Simulation summary

* copper monotelluride (space group Pmmn), NSP calculation: GGA-PBE ΔH_f -0.1 eV per atom [measured: CuTe (Pmmn): formation enthalpy -23.19 kJ/mol (powder, 298 K, high-speed emf)]
* trifluorosilane (space group R3m): rev-vdW-DF2 ΔH_f -2.4 eV per atom
* Cr2AsP3 (space group Pm): r²SCAN ΔH_f -0.4 eV per atom
* potassium hypochromate (space group Fmm2): r²SCAN+U ΔH_f -2.0 eV per atom
* LaNaSe₂ (space group R-3m): HSEsol ΔH_f -2.0 eV per atom
* BeCuLiS₂ (space group C2/m): r²SCANh ΔH_f -0.9 eV per atom
* lutetium oxyhydroxide (space group Pnma): r²SCANh ΔH_f -2.8 eV per atom
* PTe₂Ti₂ (space group R-3m): GGA-PBE ΔH_f -0.9 eV per atom
* LiNbO3 (space group R-3): HSE06 ΔH_f -2.6 eV per atom [measured: LiNbO3 (R3c): formation enthalpy -1338 kJ/mol]
* F₇LiV₂ (space group P-1): r²SCAN ΔH_f -3.2 eV per atom
* Cu₃F₁₂K₂Si (space group Pn-3m): r²SCAN+rVV10 ΔH_f -2.6 eV per atom
* MnF3 (space group Imma): r²SCAN+U ΔH_f -2.8 eV per atom [measured: MnF3 (C2/c): formation enthalpy -256 kcal/mol (298 K, mass spectrometry and calorimetry)]